## ZrSiO4 [#65]
BLYP results
theoretical smallest direct gap: 1.333 eV

## BiSbSeTe2 [#160]
HSE06@PBE results
remark: doubtful: the gap is so narrow that the bands may be crossed or inverted
theoretical smallest direct gap: 0.042 eV

## zinc-blende ZnS [F-43m], -1% uniaxial strain along [110]
GW (G0W0@PBE) results
theoretical smallest direct gap: 3.108 eV
experiment: unstrained ZnS (β, zincblende, F-43m): band gap = 3.84 eV

## O2-LiCoO2 [#186], under biaxial strain of -0.75% in the (0001) plane
HSE results
theoretical smallest direct gap: 4.269 eV

## MgZnSe2 [#160]
revPBE results
theoretical smallest direct gap: 1.683 eV

## InAlS3 [#194], -0.5% [11-20] uniaxial strain
AM05 results
theoretical smallest direct gap: 1.185 eV

## sinoite (Si2N2O), +2% [001] uniaxial strain
MS2 results
theoretical smallest direct gap: 5.270 eV

## GeSb2Se4, sheet, uniaxially strained in-plane by +1%, normal to a shortest lattice vector
HSEsol results
theoretical smallest direct gap: 0.569 eV

## InAl3O6 [#8], in the unit cell of InGa3O6
vdW-DF2 results
theoretical smallest direct gap: 1.951 eV

## Sn3GeSi2N8 [#6], +2% [001] uniaxial strain
GGA-PBE results
theoretical smallest direct gap: 0.919 eV

## CsCaH3 [#221]
GW (G0W0@PBE) results
theoretical smallest direct gap: 5.341 eV

## Li7VO6 [#146]
r²SCAN results
theoretical smallest direct gap: 2.144 eV

## SrSe [#225], in the unit cell of CaSe
HSE06@PBE results
theoretical smallest direct gap: 3.406 eV
experiment: unstrained SrSe (NaCl structure, Fm-3m): smallest direct gap = 4.47 eV (2 K, at X)

## InGa2P3 [P3m1], at 8 GPa
GGA-PBE results
theoretical smallest direct gap: 1.279 eV

## 2H-SnS2 [P-3m1], at 4.5 GPa
GW (G0W0@PBE) results
theoretical smallest direct gap: 2.344 eV
experiment: SnS2 (CdI2 type (C6), P-3m1) at ambient pressure: smallest direct gap = 2.88 eV (direct transition, optical absorption)

## NaInW2O8 [#3]
WC results
theoretical smallest direct gap: 3.044 eV

## naquite (FeSi), +1.6% [111] uniaxial strain
GW (G0W0@PBEsol) results
remark: doubtful: the gap is so narrow that the bands may be crossed or inverted
theoretical smallest direct gap: 0.129 eV
experiment: unstrained FeSi (P213): smallest direct gap = 0.08 eV (single crystal, 4.2 K, infrared reflectivity and THz spectroscopy)

## In2GaP3 [#44], -2.4% uniaxial deformation along [001], cell otherwise fixed
HSE06@PBE results
theoretical smallest direct gap: 1.709 eV

## cubic BaTiO3 [Pm-3m], -0.75% biaxial strain in the (110) plane
GW (G0W0@LDA) results
theoretical smallest direct gap: 3.241 eV
experiment: unstrained BaTiO3 (Pm-3m): band gap = 3.41 eV (thermal gap from high-temperature equilibrium conductivity (above 600 C), conductivity minimum vs PO2)

## PbZnSSe [#160], in the unit cell of CdZnSSe
GLLB-SC results
theoretical smallest direct gap: 1.867 eV

## GeBi2Te4 [#166], under biaxial strain of -1% in the (0001) plane
HSE results
theoretical smallest direct gap: 0.987 eV
experiment: unstrained GeBi2Te4 (R-3m): band gap = 0.18 eV

## Ag2TaNbO6 [#146], +3.6% biaxial strain parallel to (0001), zero out-of-plane strain
GGA-PBEsol results
theoretical smallest direct gap: 2.090 eV

## c-Si
GW (G0W0@LDA) results
theoretical smallest direct gap: 3.182 eV
experiment: smallest direct gap = 3.4 eV (diamond, approximate)

## In2PAs [#115], under biaxial strain of +2% in the (100) plane
r2SCAN+D3(BJ) results
theoretical smallest direct gap: 0.400 eV